Q: What does r2SCAN+D3(BJ)-ATM give for Au1 Ga2 La3 [P4/mmm]?
A: The average volume per atom is 26.5 Å³/atom.

Task: estimate the TASK result for Ag2 Cu1 Ta1 Te4 [P4̄2m].
Answer: calculated energy gap 1.68 eV

Q: What does r2SCAN give for C1 Ge13 [I4̄m2]?
A: The DOS within ~0.4 eV of EF is 0.074 states/eV per atom.

Q: What does HSE06+D3 give for lithium hafnium chloride [R3̄]?
A: The calculated minimum vertical band gap is 5.698 eV.

Task: estimate the HSE06 result for FrAu2CuSe2 [C2/m] (on the lattice of FrAu2CuS2).
Answer: calculated minimum vertical band gap 2.534 eV

Q: What does PET-OMAD-S (machine-learned potential) give for Li1 Na1 O4 Te1 [I4̄] (under uniaxial strain of +2.4% in the [110] direction)?
A: The lowest optical phonon frequency at Γ (imaginary shown as negative) is 133.0 cm^-1.

Experiment gives CoSi2 (Fm-3m) a volume of 12.87 Å³/atom (diffraction).
Task: estimate the LDA result for fluorite-type cobalt disilicide.
Answer: average volume per atom 12.2 Å³/atom

Q: What does r2SCAN give for Heusler HfCo₂Ga?
A: The lowest optical phonon frequency at Γ (imaginary shown as negative) is 189.9 cm^-1.

Q: What does PBEsol give for Al1 O2 Pd1 [P6₃/mmc] (in the PdGaO₂ lattice)?
A: The electron-phonon resistivity at 300 K is 5.3 micro-ohm cm.

Task: estimate the PBEsol result for hexagonal Ga2S3 [P61] (-1% biaxial strain in the (11-20) plane) (remark: doubtful).
Answer: mean nearest-neighbour (NN) spacing 2.245 angstrom and shortest center-to-vertex distance in the Ga coordination polyhedron 2.202 angstrom

Task: estimate the PET-OMat-S (machine-learned potential) result for ZrNbAl4 [F-43m] (+1% biaxial strain in the (001) plane, other dimensions held).
Answer: strain-induced change in total energy 3.038 meV per atom and mean biaxial stress (tension positive) 2.852 GPa

Q: What does PBEsol give for Au6 Nb1 Ta3 [Amm2]?
A: The bulk modulus B0 is 200 GPa.

Q: What does PBEsol give for Cs1 F4 Tl1 Zn1 [I4mm] (under uniaxial strain of +2% in the [001] direction) (remark: without LO-TO splitting)?
A: The highest optical phonon frequency at Γ is 381 cm^-1.

Q: What does PET-MAD-S 1.6 (machine-learned potential) give for Al1 In1 N3 Sc1 [P3m1] (under uniaxial strain of -0.75% in the [11̄00] direction)?
A: The isotropic average of the lattice thermal conductivity tensor at 300 K is 9.394 W/(m·K), the lattice contribution to the thermal conductivity normal to the c axis at 300 K is 9.462 W/(m·K), the c-axis κ_lat at 300 K is 9.258 W/(m·K) and the mean κ_lat of the monoisotopic crystal at T = 300 K is 9.401 W/(m·K).

Q: What does PET-OMAD-S (machine-learned potential) give for In2Al2As3P [Amm2]?
A: The isotropic average of the lattice thermal conductivity tensor at 300 K is 14.55 W/(m·K) and the mean κ_lat of the monoisotopic crystal at T = 300 K is 14.57 W/(m·K).

In the lab, Si0.5Ge0.5 (alloy, amorphous) shows an optical gap of 1.43 eV (film, hydrogenated a-Si,Ge:H, about 50 at.% Ge, magnetron sputtered, Tauc plot).
Task: estimate the PBEsol result for Ge1 Si1 [P3m1].
Answer: calculated energy gap 0.38 eV

Task: estimate the rVV10 result for MoW3Te8 [P-6m2].
Answer: highest Γ-point phonon frequency of the simulation cell 258.3 cm^-1 and energy of mixing ΔE_mix (reference states: MoTe₂ and WTe₂, both in space group P6̄m2) -1.034 meV per atom

Q: What does PBEsol give for Sr2Au2MgO2Se2 [I4/mmm] (remark: without LO-TO splitting)?
A: The highest optical phonon frequency at Γ is 513 cm^-1.

Q: What does DD-PBE0 give for indium tantalate [P2₁/c]?
A: The calculated energy gap is 5.58 eV.

Q: What does PBEsol give for Ge1 Ir1 [P2₁3] (in the CoGe lattice)?
A: The lowest optical phonon frequency at Γ (imaginary shown as negative) is 139.2 cm^-1.

Q: What does PET-OMat-S (machine-learned potential) give for Li1 O2 Sc1 [R3̄m]?
A: The lowest optical phonon frequency at Γ (imaginary shown as negative) is -207.5 cm^-1.

Task: estimate the HSE12s result for Cu2GeSe3 [P31m].
Answer: DOS within ~0.4 eV of EF 0.265 states/eV per atom

Task: estimate the rev-vdW-DF2 result for Nb2 Pt1 [P4/nmm].
Answer: average volume per atom 17.3 Å³/atom

Task: estimate the LDA result for I6 Mn1 Na2 Sn1 [R3].
Answer: average volume per atom 34.6 Å³/atom